Simulation summary

We ran GGA-PBE on MgCdIn4S8 (F-43m) and found that its calculated largest energy gap near the Fermi level is 1.356 eV and its calculated HOMO-LUMO energy gap ΔEHL is 1.356 eV.

We ran GGA-PBE on tetragonal BaZrO3 (No. 140) and found that its calculated largest energy gap near the Fermi level is 3.173 eV and its calculated HOMO-LUMO energy gap ΔEHL is 3.173 eV. When BaZrO3 (Pm-3m) is measured, the band gap is 5.02 eV (powder, diffuse reflectance).

We ran GGA-PBE on a neutral vacant Ge site in hexagonal GeO2 (periodic cell with 27 atoms) and found that its calculated largest energy gap near the Fermi level is 1.733 eV and its calculated HOMO-LUMO energy gap ΔEHL is 0.465 eV. In the lab, undoped GeO2 (hexagonal, quartz type, P3121) shows a band gap of 6.6 eV.

When HfGeSi4N8 (I-4) is calculated with GGA-PBEsol, the calculated largest energy gap near the Fermi level is 2.410 eV and the calculated HOMO-LUMO energy gap ΔEHL is 2.410 eV.

When Ga3AlAs2P2 (P1) is calculated with GGA-PBE, the calculated largest energy gap near the Fermi level is 1.222 eV and the calculated HOMO-LUMO energy gap ΔEHL is 1.222 eV.

We ran RPBE on rock-salt AlN and found that its calculated largest energy gap near the Fermi level is 4.587 eV and its calculated HOMO-LUMO energy gap ΔEHL is 4.587 eV. In the lab, AlN (hexagonal, P63mc) shows a band gap of 6.0 eV.

When a neutral Tl vacancy (5-fold site) in Tl3AsSe2S (Cm) (28-atom cell) is calculated with GGA-PBE, the calculated largest energy gap near the Fermi level is 1.071 eV and the calculated HOMO-LUMO energy gap ΔEHL is 0.000 eV.

We ran GGA-PBEsol on an Ag atom occupying a Cd lattice site in tetragonal CdP2 (No. 98) (12.5% Ag substitution) and found that its calculated largest energy gap near the Fermi level is 0.604 eV and its calculated HOMO-LUMO energy gap ΔEHL is 0.000 eV. In experiments on undoped CdP2 (phase not stated), the band gap is 2.02 eV.

We ran r²SCAN+D3(BJ) on Mg7ZnO8 (P2/m) and found that its calculated largest energy gap near the Fermi level is 4.676 eV and its calculated HOMO-LUMO energy gap ΔEHL is 4.676 eV.

When monoclinic In5Al3P7As (No. 8) is calculated with PW91, the calculated largest energy gap near the Fermi level is 1.234 eV and the calculated HOMO-LUMO energy gap ΔEHL is 1.234 eV.

When a neutral vacant P site (site 3 of 3) in a sheet of SiP (periodic cell with 36 atoms) is calculated with PBE+D4, the calculated largest energy gap near the Fermi level is 0.492 eV and the calculated HOMO-LUMO energy gap ΔEHL is 0.000 eV.

We ran vdW-DF-cx on an Al atom occupying a Zn lattice site (site 2 of 5) in monoclinic ZnS (No. 8) (1 of 15 replaced) and found that its calculated largest energy gap near the Fermi level is 2.306 eV and its calculated HOMO-LUMO energy gap ΔEHL is 0.000 eV. In the lab, undoped ZnS (phase not stated) shows a band gap of 3.6 eV (bulk).